CaZn3Al (I4mm), at 2 GPa / PBEsol / V/N 18.1 Å^3/atom
Pt4AuCuSn2 (Amm2) / SevenNet-l3i5 (machine-learned potential) / V/N 17.3 Å^3/atom
Nb2O5 (Ama2) / r²SCAN (remark: doubtful: the cells may differ in a second way, such as a distortion that only some of them made, so their differences needn't come from the stated change) / V/N 22.8 Å^3/atom; vs experimental value: Nb2O5 (C2/c): volume 11.91 Å³/atom (diffraction)
V2CaO4 (Fd-3m) / PET-OMat-S (machine-learned potential) / V/N 12.6 Å^3/atom; vs experimental value: V2CaO4 (Pnma): volume 10.54 Å³/atom (diffraction)
TaV3Ge2C2 (P3m1) / HISS / V/N 12.0 Å^3/atom
Pt4SiGe (Imma) / vdW-DF3-opt2 / V/N 15.5 Å^3/atom
GaCsS2 (I4/mcm) / PET-OMAD-S (machine-learned potential) / V/N 26.8 Å^3/atom; vs experimental value: GaCsS2 (C2/c): volume 30.83 Å³/atom (diffraction)
AgNi2V (P4/mmm) / r²SCAN / V/N 12.8 Å^3/atom
La3Fe2Au2 (C2/m) / PBEsol / V/N 22.9 Å^3/atom
Ti2O3 (C2/m) / r²SCAN / V/N 10.5 Å^3/atom; vs experimental value: Ti2O3 (R-3c): volume 10.53 Å³/atom (diffraction)
GeSi8C (R3m), (10-10) biaxial strain, ε = +0.5% / HSE12s / V/N 18.4 Å^3/atom
AlCuTa (I4mm) / WC / V/N 14.5 Å^3/atom
AlCaSr2 (P4mm) / SevenNet-0 (machine-learned potential) (remark: doubtful: it relaxed to a cell whose proportions differ from the given one's by over 8%) / V/N 40.0 Å^3/atom
Al2InBN4 (P-42m) / optB88-vdW / V/N 10.4 Å^3/atom
V3B4 (Immm), uniaxial [100] strain of -2% / r²SCAN / V/N 8.3 Å^3/atom; vs experimental value: unstrained V3B4 (Immm): volume 8.62 Å³/atom (295 K, diffraction)
AlB2PAs2 (Imm2), uniaxial [010] strain of +2.4% / r²SCAN / V/N 16.0 Å^3/atom
Zn2Au8ScHf (P-1) / r²SCAN / V/N 17.5 Å^3/atom
TiNb2Si2 (P4/mbm) / PET-MAD-S 1.6 (machine-learned potential) / V/N 15.6 Å^3/atom
Na2RbAs (Fm-3m) / revPBE0 / V/N 27.5 Å^3/atom
Zn3Pb3Se5Te (P3m1) / r2SCAN+rVV10 / V/N 30.3 Å^3/atom
ZnSiPSb (I212121) / mBEEF / V/N 22.9 Å^3/atom
WRuNi2 (I4/mmm) / r2SCAN+rVV10 / V/N 12.4 Å^3/atom
TiKF2Br2 (P4/mmm) / PBEsol / V/N 22.4 Å^3/atom
HfSe2 (R-3m), at a pressure of 1 GPa / rev-vdW-DF2 / V/N 24.8 Å^3/atom
Al2NP (Pmc21) / PET-MAD-S 1.6+D3(BJ) (machine-learned potential) / V/N 14.6 Å^3/atom
AuKO2 (Cmcm) / vdW-DF2 (remark: doubtful: it relaxed to a cell whose proportions differ from the given one's by over 8%) / V/N 20.1 Å^3/atom; vs experimental value: AuKO2 (Pmmm): volume 15.75 Å³/atom (diffraction)
RhLaGe3 (Fmm2) / MACE-MPA-0 (machine-learned potential) / V/N 20.3 Å^3/atom
Cu2Nb (P6/mmm) / HSE06 / V/N 13.7 Å^3/atom
In4CuAu (P4/mmm), (110) biaxial strain, ε = -0.5% / HSE06 / V/N 22.3 Å^3/atom
CoZrMg (Cmcm), at a pressure of 3 GPa / r2SCAN+rVV10 / V/N 17.6 Å^3/atom
wurtzite ZnO (P63mc), -1.2% biaxial strain in the (10-10) plane / MACE-MPA-0 (machine-learned potential) / V/N 12.3 Å^3/atom; vs experimental value: unstrained ZnO (P63mc): volume 11.90 Å³/atom (293 K, diffraction)
DyMn2Si2 (I4/mmm) / PBEsol / V/N 15.0 Å^3/atom